Within rev-vdW-DF2, ordered Sn0.625Ge0.375O (space group Cm, #8) (at 1 gigapascals) is found to have a longest distance from O to its first shell of neighbours of 2.415 Å and a change in volume of -3.685 %.
Within DFT-PBE, ordered Y3Ga0.5Al0.5C (space group P4/mmm, #123) (remark: doubtful) is found to have a density of states within about 0.2 eV of the Fermi level of 0.238 states/eV per atom.
MnLi (space group Pm-3m) was studied in DFT-r2SCAN (remark: not the ground state; doubtful; without LO-TO splitting), where its top optical phonon equals 375 cm-1.
Within DFT-r2SCAN, Hf3Al3C5 (space group P63/mmc) (+2% biaxial strain in the (10-10) plane, other dimensions held) is found to have a mean distance to the nearest neighbour of 2.141 Å, a shortest distance from C to its first shell of neighbours of 1.930 Å and a longest distance from C to its first shell of neighbours of 2.384 Å.
In experiments on unstrained SrSnO3 (Pnma), the volume is 13.13 Å³/atom (diffraction). tetragonal strontium stannate (space group I4/mcm, #140) (+0.75% [001] uniaxial strain) was studied in PET-OMat-S (machine-learned potential), where its volume equals 13.8 Å³/atom.
In the lab, Al0.25Ga0.75N (alloy) shows an optical gap of 4.2 eV (film, nanostructure, 10 K, approximate absorption edge, waveguide layer in GaN quantum dot heterostructure, photoluminescence excitation). Ga3AlN4 (space group P-43m) was studied in DFT (LDA), where its theoretical band gap equals 2.33 eV.
Measurements on YIn3 (Pm-3m) find a volume of 24.33 Å³/atom (diffraction). AuCu3-type YIn3 (space group Pm-3m, #221) was studied in PW91, where its volume equals 25.2 Å³/atom.
ordered ZnS0.2Se0.4Te0.4 (space group Imm2, #44) (-1.6% [100] uniaxial strain) was studied in Stillinger-Weber (force field), where its energy relative to the unstrained cell equals 2.107 meV/atom and its uniaxial stress, positive in tension equals -1.724 GPa.
Within DFT-PBEsol, ordered Hf0.5Ti0.5O2 (space group P2_1, #4) (+3% uniaxial deformation along [001], cell otherwise fixed) is found to have a theoretical smallest direct gap of 2.679 eV.
Within DFT-PBEsol, La5YO9 (space group R3, #146) ((0001)-plane biaxial strain: +3.6%, cell clamped out of plane) is found to have a theoretical smallest direct gap of 3.724 eV.
Within DFT-PBEsol, BaZrIn6 (space group P4/mmm, #123) (+2% uniaxial deformation along [001], cell otherwise fixed) is found to have a theoretical band gap of 0.00 eV.
Within PBE0, ScZnInO4 (space group R3m, #160) is found to have a theoretical band gap of 4.20 eV.
Within rev-vdW-DF2, TiPtSe2Te2 (space group P-3m1, #164) is found to have a volume of 24.0 Å³/atom.
Within MACE-MPA-0 (machine-learned potential), InGaAlAs3 (space group P3m1, #156) is found to have a bulk modulus of 59 GPa.
Within DFT-PBE, MgSiV2O8 (space group Amm2) is found to have an energy of formation of -2.20 eV/atom.
Sn6SiO8 (space group P6_3mc, #186) was studied in DFT-HSE06, where its theoretical band gap equals 2.42 eV.